Computed values

Compound & Space group & Theory & Cell volume per atom [Å3/atom] & expt. \\
\hline
TiW2C3 & R-3m & r2SCAN & 10.1 & - \\
pyrite-type CdS2 & - & r²SCAN+rVV10 & 21.0 & - \\
Rb3Mo2N5 & R-3c & HSE06 & 21.8 & - \\
HgZn2Al2 & Immm & optB86b-vdW & 17.2 & - \\
La3Ga3Al2O12 & Ia-3d & r2SCAN & 12.3 & - \\
NaLuCd2Te4 & P-3m1 & r2SCAN & 33.1 & - \\
LuAuGe & F-43m & r2SCAN & 21.8 & LuAuGe (P63mc): volume 19.68 Å³/atom (diffraction) \\
LiLuMo2O8 & I-4 & r2SCAN & 11.8 & - \\
InTaS2 & P-6m2 & r2SCAN & 20.9 & - \\
Ag3Br & Pmma & rev-vdW-DF2 & 21.6 & - \\
Li3PS4 & Pna21 & r2SCAN & 20.3 & - \\
LiAg3 & I4/mmm & r2SCAN & 16.6 & - \\